DFT results

vanadium disilicide [Pnma, no. 62] | GGA-PBEsol | electronic DOS in a window of about ±0.4 eV centered on the Fermi energy: 0.649 states/eV per atom
Fe3Mn2Pt4Au3 [P2/m, no. 10], constrained to the Fe3Mn2Pt4Ni3 lattice | HSE | calculated E_g: 0.00 eV
LiTiRhPb [F-43m, no. 216], constrained to the LiZrRhPb lattice | HSE | B_0: 90 GPa
W2CoAg [Pmm2] | SevenNet-l3i5 (machine-learned potential) | volume: 15.2 Å3/atom
NbCo2Pt [P4/mmm], on the lattice of VCo2Pt | GGA-PBEsol | electronic DOS in a window of about ±0.2 eV centered on the Fermi energy: 0.608 states/eV per atom | mean Fermi velocity ⟨v_F⟩: 3.025 10⁵ m/s | DOS spin polarization near E_F: -11.06 % | Voigt–Reuss–Hill shear modulus: 191.4 GPa | Young's modulus (Voigt–Reuss–Hill average): 492.7 GPa | single-crystal elastic constant C11: 594.2 GPa
SnGeSe4 [C2/m, no. 12] | HSE | calculated lowest direct band-gap energy E_dir: 0.711 eV | median optical excitation energy: 4.936 eV
vanadium disulfide [P42/mnm, no. 136] | DFT-LDA | electronic DOS in a window of about ±0.2 eV centered on the Fermi energy: 0.774 states/eV per atom
Ag5Cu2Au [Pmm2, no. 25] | MACE-MPA-0 (machine-learned potential) | volume: 16.5 Å3/atom
SrYMg4Co2 [Amm2, no. 38] | r²SCAN (remark: doubtful: a missing or small moment may come from starting with too little spin, or none) | electronic DOS in a window of about ±0.2 eV centered on the Fermi energy: 0.781 states/eV per atom
MnPd2Al4 [R-3m], spins ferromagnetic | GGA-PBEsol | volume: 14.8 Å3/atom
Na2TeF6 [P-31m, no. 162], P-31m configuration, 67% heteroatomic pairs | r²SCAN | calculated E_g: 4.51 eV
SbO2IF8 [P21/c, no. 14], at 2 GPa | HSE06+D3(BJ) | volume: 12.8 Å3/atom; vs measured: SbO2IF8 (P21/c) at ambient pressure: volume 14.60 Å³/atom (diffraction)
LaMnSiN [P4/nmm, no. 129], uniaxially strained by -1.2% along [001] | DFT-LDA | electronic DOS in a window of about ±0.2 eV centered on the Fermi energy: 0.434 states/eV per atom | DOS spin polarization near E_F: 31.00 % | largest local magnetic moment (spin contribution): 1.253 Bohr magnetons | magnetocrystalline anisotropy energy (positive for an easy axis): 0.024 meV atom⁻¹ | MAE per unit volume (positive for easy-axis anisotropy): 0.257 MJ/m³ | orbital magnetic moment of the most magnetic element: 0.037 Bohr magnetons
SiSeS [P-4m2, no. 115], constrained to the GeSeS lattice | r2SCAN+D3(BJ) | B_0: 26 GPa
Pt3Cu4 [R3m, no. 160] | PET-OMAD-S (machine-learned potential) | E_form: -0.08 eV atom⁻¹
Cs6AgAuS2 [P-6m2, no. 187] | r²SCAN | E_form: -0.65 eV atom⁻¹